DFT results

In the lab, unstrained PbCO3 (Pnma) shows a volume of 13.50 Å³/atom (diffraction). According to MACE-MPA-0 (machine-learned potential), aragonite-type lead carbonate (+1% (001) biaxial strain) has an average volume per atom of 14.5 Å³/atom.
According to PET-MAD-S 1.6 (machine-learned potential), Na2V3S6Te [P-62m] has an average volume per atom of 18.9 Å³/atom.
At the PET-OMat-S (machine-learned potential) level, tetragonal CrMoO₆ [P4mm, #99] shows an average volume per atom of 14.6 Å³/atom.
Experimentally, InN (P63mc) has a volume of 15.39 Å³/atom (diffraction). According to r²SCAN+rVV10, indium(III) nitride (InN) has an average volume per atom of 15.5 Å³/atom.
According to r²SCAN, rhombohedral zinc metastannate (ZnSnO₃) [R32, #155] has an average volume per atom of 11.4 Å³/atom.
According to GGA-PBEsol, PbCdSeTe [R3m] (+1.6% uniaxial strain along [0001]) has an average volume per atom of 27.7 Å³/atom.
At the SevenNet-0+D3(BJ) (machine-learned potential) level, Sr2PbSnO6 [C2/m] shows an average volume per atom of 14.3 Å³/atom.
When unstrained BaTiO3 (P4mm) is measured, the volume is 12.86 Å³/atom (diffraction). According to GGA-PBEsol, tetragonal BaTiO3 [P4mm] (-2% biaxial strain in the (110) plane) has an average volume per atom of 12.4 Å³/atom.
Experimentally, KF (Fm-3m) has a volume of 19.11 Å³/atom (diffraction). According to BLYP, B1 potassium fluoride has an average volume per atom of 20.4 Å³/atom.
At the SevenNet-0 (machine-learned potential) level, rhombohedral Cs₄TiGeCl₁₂ [R3̄m, #166] (pressurized to 4 GPa) shows an average volume per atom of 26.2 Å³/atom.
As measured, Rb2S (Fm-3m) has a volume of 37.31 Å³/atom (diffraction). According to optB88-vdW, cubic rubidium sulphide has an average volume per atom of 38.6 Å³/atom.
At the PET-MAD-S 1.6 (machine-learned potential) level, AgCuSn8 [C222] shows an average volume per atom of 24.9 Å³/atom.
According to PET-OMat-S (machine-learned potential), tetragonal HfTi₂Fe [P4/mmm, #123] has an average volume per atom of 16.2 Å³/atom.
According to r²SCAN+D3(BJ), Hg2Zn5S6Te [R3m] (-1% biaxial strain in the (0001) plane) has an average volume per atom of 21.9 Å³/atom.
Experiment gives MnO2 (P42/mnm) a volume of 9.25 Å³/atom (diffraction). At the LDA level, tetragonal manganese dioxide (MnO₂) [I4₁/amd, #141] (remark: not the ground state) shows an average volume per atom of 9.9 Å³/atom.
Experimentally, BP (F-43m) has a volume of 11.68 Å³/atom (diffraction). According to GFN1-xTB (tight binding), wurtzite boron phosphide [P6₃mc, #186] has an average volume per atom of 12.0 Å³/atom.